DFT results

Formula, Space group, System, Theory, Remark, Result, experiment
ordered W0.5Mo0.5C, P63/mmc, under biaxial strain of +1.5% in the (0001) plane, DFT-PBEsol, -, volume 10.5 Å³/atom, -
SrIrCd4, Pmma, under biaxial strain of +1.5% in the (001) plane, PET-MAD-S 1.6 (machine-learned potential), -, volume 24.1 Å³/atom, -
ScAsSe2Te, -, "freestanding sheet, with the lattice vectors of ScSbSe2Te", SevenNet-0 (machine-learned potential), without LO-TO splitting, top optical phonon 225 cm-1, -
LaMnFeGe2, I-4m2, uniaxial [110] strain of +4.5%, MACE-MPA-0 (machine-learned potential), -, volume 18.6 Å³/atom, -
CoNiIn2, P4/mmm, under biaxial strain of +1% in the (100) plane, WC, -, density of states within about 0.2 eV of the Fermi level 0.567 states/eV per atom; mean Fermi velocity 4.582 10⁵ m/s; spin polarisation near the Fermi level -0.36 %; largest spin moment on one atom 0.529 μB, -
ordered Hf0.5Zr0.5O2, Cmmm, under biaxial strain of +1% in the (001) plane, GW (G0W0@PBE), -, calculated band gap 5.07 eV, -
γ-HAlO2, Cmc21, under biaxial strain of +1.6% in the (010) plane, HSE06@PBE, -, calculated smallest direct gap 7.128 eV, -
MnFePtNi9, Amm2, under biaxial strain of -1.2% in the (001) plane, SevenNet-0 (machine-learned potential), -, "energy relative to the unstrained cell 3.082 meV/atom; mean in-plane stress, positive in tension -3.627 GPa", -
ZrNbN2, P-6m2, uniaxial [11-20] strain of +1.2%, PET-OMat-S (machine-learned potential), -, "energy relative to the unstrained cell 1.928 meV/atom; uniaxial stress, positive in tension 4.700 GPa", -
CSi7, R3, under biaxial strain of -0.8% in the (0001) plane, DFT-PBE, -, "density of states within about 0.2 eV of the Fermi level 0.132 states/eV per atom; energy relative to the unstrained cell 1.385 meV/atom; mean in-plane stress, positive in tension -1.673 GPa", -
ordered MgCl1.5Br0.5, P3m1, -, PBE+D4, -, energy of formation -1.97 eV/atom, -
Ag2ZnGeS4, I-42m, -, DFT-PBE, -, energy of formation -0.36 eV/atom, "Ag2ZnGeS4 (phase not stated): formation enthalpy = -448.9 kJ/mol (298.15 K, from equilibrium with GeS, Ge and ZnS, extrapolated from about 500 K, EMF of galvanic cells)"
TiW3, C2/m, -2% uniaxial strain along [010], DFT-PBEsol, -, calculated band gap 0.00 eV, -
NbMo, Pm-3m, -, DFT-PBE, -, bulk modulus 218 GPa, -
ordered Ta0.5Nb0.5C, P4/mmm, -, optB88-vdW, -, elastic Debye temperature 629.3 K, -
rock-salt lanthanum monoantimonide, Fm-3m, -, DFT-PBE, without LO-TO splitting, top optical phonon 118 cm-1, -
rhombohedral Al4C3, R-3m, -1.5% biaxial strain in the (0001) plane, PET-OMAD-S (machine-learned potential), -, volume 11.2 Å³/atom, unstrained Al4C3 (R-3m): volume = 11.42 Å³/atom (diffraction)
PbSnZr2O6, P4/mmm, -, MACE-MPA-0 (machine-learned potential), -, energy of formation -2.48 eV/atom, -
CdMg2Sn, F-43m, -, DFT-PBE, -, calculated band gap 0.00 eV, -
Zn8S5Se3, P3m1, -, DFT-r2SCAN, -, volume 20.7 Å³/atom, -
c-hafnium(IV) oxide, -, 9 GPa, DFT-PBE, -, hole mass (harmonic mean over directions) 0.730 m_e, -
CaMgTi2P4, P4/mmm, -, DFT-r2SCAN, -, density of states within about 0.2 eV of the Fermi level 0.273 states/eV per atom; shear modulus (Hill average) 56.74 GPa; Young's modulus (Hill average) 142.0 GPa; elastic constant C11 201.6 GPa; elastic constant C12 37.21 GPa; elastic constant C13 39.68 GPa, -
ordered Si0.5Ge0.25Sn0.25, P3m1, uniaxial [1-100] strain of -2.25%, PET-OMAD-S (machine-learned potential), -, "energy relative to the unstrained cell 3.253 meV/atom; uniaxial stress, positive in tension -1.952 GPa", -
ZnSiN2, P-6m2, -, DFT (LDA), -, energy of formation 0.05 eV/atom, -